Computed values

r²SCAN+rVV10 gives AuInMoS4 (P2, monoclinic) an E_form of -0.65 eV per atom. r²SCAN+rVV10 predicts that GaSiAsO5 (P1) has an E_form of -2.19 eV per atom. r²SCAN gives Ba2TiNbO6 (I4_1/amd, tetragonal) an E_form of -3.27 eV per atom. r²SCAN+rVV10 gives Bi2SiS5 (P2_1, monoclinic) an E_form of -0.49 eV per atom. r²SCAN predicts that V2Be17 (R-3m, rhombohedral) has an E_form of -0.14 eV per atom. r²SCAN+rVV10 gives GaSnNO4 (Pc, monoclinic) an E_form of -1.58 eV per atom. r²SCAN+rVV10 gives Ge2Bi5 (Imma, orthorhombic) an E_form of 0.04 eV per atom. rev-vdW-DF2 gives NO2 (nitrogen(IV) oxide) (P-1, triclinic) an E_form of -0.22 eV per atom. r²SCAN gives Co2GeS4 (Pmn2_1, orthorhombic) an E_form of -0.45 eV per atom. r²SCAN+rVV10 gives SnMo2O7 (P21/c) an E_form of -2.05 eV per atom. r²SCAN+rVV10 predicts that Fe2TaSi (Fm-3m, cubic) has an E_form of -0.31 eV per atom. r²SCAN+rVV10 gives Ru3AlSb4 (P2/m, monoclinic) an E_form of -0.30 eV per atom. r²SCAN predicts that Hf2Ni5N (Pmmm, orthorhombic) has an E_form of -0.50 eV per atom. r²SCAN predicts that SrNiAg (P2_1/m, monoclinic) has an E_form of -0.13 eV per atom. r²SCAN+rVV10 predicts that MgAuInS2 (C2/m, monoclinic) has an E_form of -0.93 eV per atom. r²SCAN predicts that CsNa2YBi2 (P1, triclinic) has an E_form of -0.70 eV per atom. r²SCAN+rVV10 predicts that Co3In2P4 (P21/m) has an E_form of -0.34 eV per atom. r²SCAN predicts that Ti4CoIr (C2/m, monoclinic) has an E_form of -0.52 eV per atom. r²SCAN predicts that LaH2 (lanthanum dihydride) (Pnma, orthorhombic) has an E_form of -0.58 eV per atom. In experiments on LaH2 (Fm-3m), the formation enthalpy is -208 kJ/mol (roughly). r²SCAN+rVV10 gives Co2IrBi (P-3) an E_form of 0.13 eV per atom. r²SCAN+rVV10 predicts that Fe2CuAuP2 (Cm, monoclinic) has an E_form of -0.29 eV per atom. r²SCAN gives TiMn2 (I4/mmm) (no spin) an E_form of 0.12 eV per atom. When TiMn2 (P63/mmc) is measured, the formation enthalpy is -86.75 kJ/mol (298 K, drop calorimetry). r²SCAN+rVV10 gives SmBe2ScS5 (C222_1, orthorhombic) an E_form of -1.68 eV per atom. r²SCAN+U predicts that KFePdF6 (I4/mmm, tetragonal) has an E_form of -2.35 eV per atom. r²SCAN+U gives Ni2BO4 (Pnma, orthorhombic) an E_form of -1.71 eV per atom. r²SCAN predicts that Y5N4 (C2/c, monoclinic) has an E_form of -1.73 eV per atom. r²SCAN gives Ba3Zn2O5 (P-1, triclinic) an E_form of -2.35 eV per atom. r²SCAN gives Na2TcPb (P-6m2) an E_form of -0.12 eV per atom. r²SCAN predicts that MgCuAs (P4/nmm) has an E_form of -0.43 eV per atom. r²SCAN+rVV10 predicts that Pt3P4 (P2_1/c, monoclinic) has an E_form of -0.38 eV per atom. r²SCAN gives BeMnF6 (P2_1/c, monoclinic) an E_form of -2.92 eV per atom. r²SCAN+rVV10 predicts that TiRuS3 (R-3, rhombohedral) has an E_form of -1.09 eV per atom.